CuAu-ordered Ga2PAs by B3LYP => theoretical smallest valence-to-conduction band gap at the same k-point 2.210 eV; vs observed: GaP0.5As0.5 (alloy, F-43m): smallest direct gap 2.04 eV (polycrystal, 1e+17 carriers per cm³, 300 K, electroreflectance)
K2CaC2O6 [R-3m] by HSE06@PBE => theoretical smallest valence-to-conduction band gap at the same k-point 6.501 eV
SnGe2Si [#8] by DFT (r2SCAN) (remark: doubtful: the gap is so narrow that the bands may be crossed or inverted) => theoretical smallest valence-to-conduction band gap at the same k-point 0.039 eV
KBe2BO3F2 [R32] by GW (G0W0@PBE) => theoretical smallest valence-to-conduction band gap at the same k-point 9.270 eV; vs observed: optical gap 8.43 eV (UV absorption edge)
SrTiO2Se [#25] by DFT (PBE) => theoretical smallest valence-to-conduction band gap at the same k-point 1.231 eV
CuNbS3 [#161] by DFT (PBEsol) => theoretical smallest valence-to-conduction band gap at the same k-point 0.275 eV
MgZnO2 [#156], +1.6% biaxial strain parallel to (0001) by DFT (PBE) => theoretical smallest valence-to-conduction band gap at the same k-point 1.700 eV; vs observed: MgZnO2 (alloy, P63mc): band gap 4.5 eV (film)
Sr2ScTaO6 [#15], +0.5% biaxial strain parallel to (001) by DFT (PBEsol) => theoretical smallest valence-to-conduction band gap at the same k-point 3.499 eV
Zn6S3Se2Te [#156] by HSE03 => theoretical smallest valence-to-conduction band gap at the same k-point 0.934 eV
ScGaB2N4 [#38], [010] axis strained uniaxially by +1% by DFT (PBEsol) => theoretical smallest valence-to-conduction band gap at the same k-point 1.889 eV
SnBiSbTe4, two-dimensional structure, strained -1% along both in-plane axes by HSE06@PBE => theoretical smallest valence-to-conduction band gap at the same k-point 1.017 eV
Al5NP4 [#160], cell parameters taken from Ga5NP4 by DFT (PBE) => theoretical smallest valence-to-conduction band gap at the same k-point 0.569 eV
LiAsSe2 [#166] by PBEsol+D3(BJ) => theoretical smallest valence-to-conduction band gap at the same k-point 1.102 eV; vs observed: LiAsSe2 (Cc): band gap 1.11 eV (powder)
WMo3S5Se3 [#6], [010] axis strained uniaxially by +1% by DFT (PBE) => theoretical smallest valence-to-conduction band gap at the same k-point 1.293 eV
SrCd2As2 [#164], cell parameters taken from SrCd2P2 by DFT-LDA => theoretical smallest valence-to-conduction band gap at the same k-point 0.277 eV
H2Sb2HfO6 [#164], P = 1.5 GPa by r2SCAN+rVV10 => theoretical smallest valence-to-conduction band gap at the same k-point 3.707 eV